Calculated properties

Crystal, Symmetry, Case, experimental value, Theory, Remark, Result
ordered Ba₀.₅Sr₀.₅ZrO₃, I4̄2m, "(100) slab, t_film = 5.8 Å", -, DFT (PBEsol), -, electron affinity (EA) 1.38 eV
WMoC, P2₁2₁2, "P_C (next to 2 Mo and 4 W), P doping level: 25%", -, DFT (PBE), "doubtful: the average over energy may be far from the value at the Fermi level itself, and can even change the other way", density of states within about 0.4 eV of the Fermi energy 0.565 states/eV per atom
ordered Mg₀.₅Cd₀.₂₅Hg₀.₂₅Te, P1, -, -, HSE06@PBE, -, computed max. energy gap near EF 1.834 eV; computed E_LUMO − E_HOMO 1.834 eV
PbGeBr₂I₂, P2/m, "two-dimensional crystal, 1-layer", -, rVV10, -, E_vac − E_VBM 6.44 eV
CoPd, P-3m1, "(10-10) surface, 9.1 Å film", -, vdW-DF2, -, net magnetization 1.04 μ_B/atom
Co2AgCu, Cm, "(010) surface, 5.2 Å film", -, DFT (PBEsol), -, work function φ 4.44 eV
Ti₄Mo₄C₅, Cm, "Hf_Ti (site 2 of 3), substitution level 1/8", -, PET-OMAD-S (machine-learned potential), -, substitutional energy 0.18 eV
calcium metavanadate, C2/m, "(110) slab, t_film = 6.9 Å", -, DFT (PBE), -, electron affinity (EA) 4.55 eV
YScInN₃, Imm2, "(010) slab, t_film = 7.0 Å", -, DFT (PBEsol), -, surface energy σ 1.07 J m-2
GeSi₂N₄, P2₁/m, "O_N (site 3 of 4), substitution level 1/16", -, PW91, -, computed max. energy gap near EF 2.083 eV; computed E_LUMO − E_HOMO 0.065 eV
orthorhombic iron ditelluride, -, -, "band gap = 0.92 eV (marcasite, polycrystal, thermal gap, from data above 600 K)", DFT (PBE), -, computed band gap 0.15 eV
MoSSe, P-3m1, "sheet, 1 layer", -, DFT-LDA, -, computed Eg^dir 1.675 eV
Ti4S4TeSe3, -, "P substituting for Se in a sheet, 1 in 9", -, DFT-LDA, doubtful: it includes the strain energy of another functional's geometry, substitutional energy 1.52 eV
GeAsSe, Pnna, "two-dimensional crystal, 2L", -, r2SCAN+D3(BJ), -, cleavage energy Ecl 0.31 J m-2
La₂Ni₂In, P4/mbm, -, -, PET-OMat-S (machine-learned potential), -, atomic volume 22.7 A^3/atom
ordered Zr₀.₂₅Ti₀.₇₅Si, Cmc2₁, "Al_Si (site 3 of 3), substitution level 1/16", -, PET-OMat-S (machine-learned potential), -, substitutional energy 0.83 eV
GeSi₂, C2/m, -, -, HSE06@PBE, -, computed band gap 1.12 eV
D019 yttrium trialuminide, -, "neutral V_Y, 24-atom simulation cell, Al-rich chemical potentials", -, LAK, doubtful: it includes the strain energy of another functional's geometry, formation energy E_f 1.72 eV
WMo3Se6Te2, Pm, -, -, GW (G0W0@PBE), -, computed band gap 0.97 eV
ordered MgTe₀.₇₅S₀.₂₅, Pm3̄m, -, -, PET-OMAD-S (machine-learned potential), doubtful: the cell and its end members may not have kept one structure, energy relative to the composition-weighted average of MgTe and MgS in their Fm3̄m forms 91.88 meV atom⁻¹
Sr2FeH6, Fm-3m, "(111) surface, 12.9 Å film", -, SevenNet-l3i5 (machine-learned potential), -, surface energy σ 0.25 J m-2
ordered YRe₂Si₀.₅Ge₀.₅C, Amm2, -, -, TPSS, doubtful: it includes the strain energy of another functional's geometry, heat of formation -0.39 eV atom⁻¹
dipotassium hexafluorotitanate, P3̄, "neutral V_K, 27-atom supercell", -, DFT (PBE), -, total spin magnetic moment of the cell 1 Bohr magnetons; maximum spin magnetic moment on a single atom 0.069 Bohr magnetons
marcasite-type ruthenium diantimonide, Pnnm, "(100) slab, t_film = 12.0 Å", "bulk RuSb2 (marcasite, Pnnm): band gap = 0.29 eV (single crystal, electrical resistivity)", DFT (PBE), -, computed band gap 0.00 eV
Bi2Sb4Se3Te6, -, sheet, -, DFT (PBE), -, cell parameter a 4.256 angstrom; lattice parameter b 22.16 angstrom; thickness between the outermost atoms 7.235 angstrom
In2CTe, R3m, "neutral In vacancy (3-fold site), 28-atom cell", -, DFT (PBE), -, total spin magnetic moment of the cell 2.926 Bohr magnetons; maximum spin magnetic moment on a single atom 0.388 Bohr magnetons
CoNiCu, I4mm, -, -, DFT (PBE), -, C12 72.98 GPa; C13 144.4 GPa; C33 230.9 GPa; C44 112.4 GPa; maximum spin magnetic moment on a single atom 1.688 Bohr magnetons; Poisson's ratio from the Hill-averaged bulk and shear moduli 0.304
ordered Sn₀.₂₅Ge₀.₇₅O, -, two-dimensional crystal, -, HSE06 hybrid DFT, doubtful, E_vac − E_VBM 5.98 eV
ordered CdTe₀.₅Se₀.₅, P4̄m2, -, -, bond-order (force field), -, atomic volume 30.6 A^3/atom
ZrO2, -, "(101) film, about 15 Å thick", -, HSE06@PBE, -, E_vac − E_VBM 7.99 eV
HfWO4, Pmn21, "(100) surface, 4.5 Å film", -, r2SCAN meta-GGA, doubtful: it includes the strain energy of another functional's geometry, surface energy σ 1.84 J m-2
YScAlN₃, P2/m, -, -, MACE-MPA-0 (machine-learned potential), -, shear modulus (VRH average) 109.8 GPa; Hill-averaged Young's modulus 273.8 GPa; highest Γ-point phonon frequency of the simulation cell 643.9 1/cm; Poisson's ratio from the Hill-averaged bulk and shear moduli 0.247; longitudinal acoustic velocity (polycrystalline average) 8.217 km s⁻¹; polycrystalline transverse sound velocity 4.766 km s⁻¹